DFT results

revPBE+D3 gives yttrium iron garnet (Fe5O12Y3) a polycrystalline shear modulus G of 66.0 GPa, a polycrystalline elastic modulus E of 172 GPa, a ν_iso of 0.306, a c11 of 237 GPa, a c12 of 104 GPa and a c13 of 104 GPa. Experimentally, Fe5O12Y3 (Ia-3d) has a shear modulus of 78.1 GPa (garnet, 296 K, Hill average of single-crystal stiffnesses), a Young's modulus of 200.5 GPa (polycrystal, 295 K), a Poisson's ratio of 0.29, a C11 of 269 GPa (single crystal) and a C12 of 110.6 GPa (garnet, 298 K).

revPBE+D3 gives monazite CeO4P a polycrystalline shear modulus G of 51.3 GPa, a polycrystalline elastic modulus E of 133 GPa, a ν_iso of 0.297, a c11 of 234 GPa, a c12 of 67.2 GPa and a c13 of 66.1 GPa. When CeO4P (P21/c) is measured, the shear modulus is 58 GPa (polycrystal) and the Young's modulus is 150 GPa (polycrystal).